{"formula": "Ba3WO3N2", "sg": "Cc", "xc": "r2SCAN+rVV10", "volume [Å3/atom]": 18.3}
{"formula": "strontium metaniobate", "sg": "P-3", "xc": "HSE06", "volume [Å3/atom]": 14.4, "experiment": "SrNb2O6 (P21/c): volume = 13.18 Å³/atom (diffraction)"}
{"formula": "Sr(N3)Cl", "sg": "P2_1/m", "xc": "r2SCAN+rVV10", "volume [Å3/atom]": 16.6}
{"formula": "Tc2Rh3", "sg": "R-3m", "xc": "r2SCAN", "volume [Å3/atom]": 13.9}
{"formula": "Mn2ZnGa", "sg": "I4/mmm", "xc": "r2SCAN", "volume [Å3/atom]": 14.0}
{"formula": "La(N3)3", "sg": "P-1", "xc": "r2SCAN", "volume [Å3/atom]": 19.7}
{"formula": "Rb2TlLu3O6", "sg": "C2/m", "xc": "r2SCAN", "volume [Å3/atom]": 16.2}
{"formula": "Rb2AgInF6", "sg": "Fm-3m", "xc": "HSE06", "volume [Å3/atom]": 18.3}